SevenNet-l3i5 (machine-learned potential) gives the neutral silicon vacancy (V(Si)) (site 1 of 2) in WSiC2 (P3m1, trigonal) (32-atom cell, from the pure elements) a formation enthalpy of 5.6 eV. revPBE+D3(BJ) predicts that a (1 1 0)-oriented surface of chalcopyrite MgSiAs2 (I-42d, tetragonal) (6.3 Å film) has an ionization potential (IP) of 4.8 eV. DFT (r2SCAN) gives a (1 0 0)-oriented surface of ordered Si0.5Sn0.5 (Imm2, orthorhombic) (4.2 Å film, hydrogen-capped) an E_surf with the bulk solid and H2 molecules as reference states of 0.245 J/m². DFT-PBE gives rocksalt ZnO (Fm-3m, cubic) a V/N of 10 A^3/atom. When ZnO (P63mc) is measured, the volume is 11.90 Å³/atom (293 K, diffraction). DFT (r2SCAN) predicts that the (010) surface of GeSiN2O (Cm) (6.0 Å film) has an electron affinity (EA) of 4.5 eV. DFT-PBEsol gives YInV2O8 (I-4, tetragonal) a V/N of 11 A^3/atom. DFT-PBEsol gives a (1 0 0)-oriented surface of RuNiGeSi (P21, monoclinic) (14.0 Å film) a WF of 4.4 eV. DFT-PBE gives Al3Ga3PN5 (P1) a calculated electronic band gap of 1.7 eV. DFT-PBEsol gives ordered CdS0.4Se0.4Te0.2 (I-4m2, tetragonal) a lowest optical-branch frequency at the BZ center (negative for an imaginary mode) of 29.30 1/cm. DFT (LDA) gives CuNiRh4S8 (F-43m, cubic) (remark: doubtful: it includes the strain energy of another functional's geometry) an enthalpy of formation of -0.6 eV/atom. DFT-PBE gives As substituting for Si in Ta2Si (Ibam) (under -1% of biaxial strain in the (100) plane, 1 in 8) (remark: doubtful: it includes the strain energy of another functional's geometry) an energy of substitution of 1.0 eV. DFT-PBEsol gives a (1 1 0)-oriented surface of 3C-AlN (13.9 Å film) a specific surface energy of 2.4 J/m². PBE+D3(BJ) predicts that silicon on the gallium site (Si(Ga)) (next to 1 In and 3 Se) in ordered In0.25Ga0.75Se0.5S0.5 (P3m1, trigonal) (1 in 12) (remark: doubtful: the moment doesn't fit the electron count, so bands are partly filled on this k-mesh) has a net spin magnetic moment per cell of 0.777 μ_B and a maximum local spin moment of 0.059 μ_B. DFT (LDA) gives ordered Sn0.125Si0.375Ge0.5 (P-43m, cubic) a compression modulus of 77 GPa. PBE+D3(BJ) predicts that a 2D slab of TaIrS4 (Pmn21, orthorhombic) (2 layers) has a cleavage energy of 0.5 J/m². PBE+D3(BJ) gives a (10-11)-oriented surface of CaCd2Sb2 (P-3m1, trigonal) (10.6 Å film) an ionization potential (IP) of 4.3 eV.